Computed values

Ba2Ag2O [P-3m1, No. 164] was studied in r2SCAN meta-GGA, where its density equals 6.06 g/cm³ and its cohesive energy Ec equals 3.53 eV per atom.
K2CuP [Cmcm] (temperature: 300) was studied in Boltzmann equation in PET-MAD, on a structure that the potential relaxed and DFT didn't, where its direction-averaged lattice thermal conductivity at room temperature from the phonon BTE with a machine-learning interatomic potential equals 1.35 W m-1 K-1, its lattice thermal conductivity (LTC) along the highest-LTC direction, MLFF-based BTE, 300 K equals 1.48 W m-1 K-1, its lowest principal lattice thermal conductivity (LTC) at room temperature from a phonon BTE calculation with a machine learning potential (MLP) equals 1.22 W m-1 K-1, its MLIP-based Boltzmann-transport lattice thermal conductivity anisotropy (highest/lowest direction) at room temperature equals 1.21, its κL,avg (300 K, isotopically pure, BTE, MLIP) equals 1.36 W m-1 K-1 and its MLIP-predicted mean relative line width of the phonon modes at room temperature from the Peierls-Boltzmann equation equals 4.4 %.
Within r2SCAN meta-GGA, TiBeC [P63/mmc, No. 194] is found to have a density of 4.42 g/cm³, an energy above the convex hull of competing phases of 57 meV/atom, a cohesive energy Ec of 5.99 eV per atom and a D(EF) of 0.15 per eV per atom.
Within r2SCAN+rVV10, Li2HgBr4 [Pmn21, No. 31] (remark: without LO-TO splitting) is found to have a top zone-centre optical mode of 352 cm⁻¹.
Within DFT (PBEsol), Hf4CN3 [Pm-3m, No. 221] is found to have an ω_log of 28.3 meV, a clean-limit London penetration depth of 33 nm, a ξ0 (clean limit) of 269 nm, a relative spread of the superconducting gap Δk across the Fermi surface of 47 % and a λep⟨(ħω)²⟩ of 1034 meV².
Within DFT (PBEsol), CaCoB4 [Cmmm] is found to have a calculated E_gap of 0.00 eV.
Within PBEsol with the coupling to phonons, BeB2 [P6/mmm] is found to have a Sommerfeld coefficient of 2.25 mJ/(mol K²).
GeAsSe [C2/m, No. 12] (gap: HSE06, wavelength: 589, thickness: 500) was studied in r2SCAN+rVV10 with independent particles and HSE06's gap, where its ε∞ (IPA) equals 8.15.
Ba2TiO4 [C2/m] (temperature: 200) was studied in Boltzmann equation in r2SCAN, where its lattice thermal conductivity (κxx + κyy + κzz)/3 at 200 K (r2SCAN, BTE) equals 1.87 W m-1 K-1.
Within r2SCAN meta-GGA, MnInGaO4 [R3m, No. 160] is found to have a formation enthalpy of -1.95 eV per atom.
LiZnSiPN4 [I-4] was studied in HSE06 hybrid DFT, where its calculated minimum vertical gap between the valence and conduction bands equals 5.37 eV.
Within r2SCAN+rVV10, Rb2O2 [Immm] is found to have a density of 3.92 g/cm³, an energy above the convex hull of competing phases of -96 meV/atom and a cohesive energy Ec of 3.02 eV per atom. Experiment gives it a density of 3.65 g/cm³ (orthorhombic).
Within r2SCAN meta-GGA, Ra2Pt [R-3m, No. 166] is found to have a calculated E_gap of 0.00 eV.
Within r2SCAN+rVV10, for the best-conducting or the mean polarisation, NaZrSe2 [R-3m] is found to have a ħω at interband Im ε = 1 (best-conducting or mean polarization) of 2.01 eV and a lowest plasmon energy for the electric field along the most conductive direction or averaged over directions of 1.57 eV.
Within r2SCAN meta-GGA, Mo2TcB2 [P4/mbm, No. 127] is found to have a total magnetic moment per atom of 0.00 μB per atom.
ZrIrSb [F-43m, No. 216] was studied in PET-OMAD, Reuss's bound at 300 K (on a structure that the potential relaxed and DFT didn't), where its MLIP-predicted bulk modulus (Reuss average) at room temperature equals 145 GPa.
LiBiSb2 [P4/nmm, No. 129] was studied in r2SCAN+rVV10, where its density equals 7.23 g/cm³, its cohesive energy Ec equals 2.59 eV per atom and its D(EF) equals 0.35 per eV per atom.
Within r2SCAN meta-GGA, SrCd7P [I4mm] is found to have a V/N of 23.0 A^3/atom.
LiSbSi2O6 [C2/c, No. 15] was studied in r2SCAN+rVV10, where its energy above the convex hull of competing phases equals 21 meV/atom.
Within r2SCAN+rVV10, Th3Si3Br2 [C2/m, No. 12] is found to have a formation enthalpy of -1.07 eV per atom.
Within r2SCAN meta-GGA, BaSr2Br5Cl [P3m1] is found to have a formation enthalpy of -2.52 eV per atom.
Sr2Rh3Pd [R-3m, No. 166] was studied in DFT (PBEsol), where its density equals 8.75 g/cm³ and its D(EF) equals 1.03 per eV per atom.
Within DFT (PBEsol), Na5PS4Br2 [Amm2, No. 38] is found to have a formation enthalpy of -1.08 eV per atom.
LuHgIn [P63mc] was studied in r2SCAN meta-GGA, where its total magnetic moment per atom equals 0.00 μB per atom.
Within HSE06 hybrid DFT, elpasolite K2NaAlH6 is found to have a calculated minimum vertical gap between the valence and conduction bands of 4.01 eV.
Within r2SCAN meta-GGA, NaLiAu [Pnma, No. 62] is found to have a formation enthalpy of -0.34 eV per atom.
Within r2SCAN+rVV10, β-PbO [Pbcm, No. 57] is found to have a V/N of 19.2 A^3/atom. In the lab, it shows a volume of 19.22 Å³/atom (diffraction).
SrAlGeH [P3m1, No. 156] (temperature: 300, doping: 19) was studied in scattering in proportion to the density of states in r2SCAN, where its Seebeck coefficient at room temperature and an electron concentration of 10¹⁹ cm⁻³ (scattering rate proportional to the DOS) equals -318 μV/K and its p-type Seebeck coefficient S (10¹⁹ cm⁻³, 300 K, DOS-proportional scattering) equals 226 μV/K.
NaTaO3 [R3m, No. 160] was studied in r2SCAN meta-GGA, where its density equals 6.81 g/cm³ and its energy above the convex hull of competing phases equals 15 meV/atom. As measured, NaTaO3 (perovskite type, Pnma) has a density of 7.119 g/cm³ (X-ray cell volume).
Within r2SCAN+rVV10, BiO(NO3) [Cm] is found to have a V/N of 12.8 A^3/atom.
BaAgO3 [Pm-3m] was studied in r2SCAN meta-GGA, where its formation enthalpy equals -1.21 eV per atom.
CuSiP2 [I-42d, No. 122] was studied in r2SCAN meta-GGA, where its phonon-limited resistivity at room temperature along the most conductive direction (r2SCAN) equals 36.50 μΩ cm, its maximum-to-minimum directional resistivity ratio from the r²SCAN functional equals 1.26, its r2SCAN electron-phonon resistivity at 77 K in the Ziman approximation equals 6.59 μΩ cm, its phonon-limited TCR at room temperature equals 0.384 % per K, its τ_Drude (300 K, r2SCAN) equals 7.3 fs and its Drude plasma frequency calculated with r2SCAN equals 3.97 eV.